Computed values

At the r²SCAN+D3(BJ) level, silicon disulfide (No. 15) shows an average volume per atom of 24 A^3/atom. As measured, SiS2 (I-42d) has a volume of 21.34 Å³/atom (diffraction).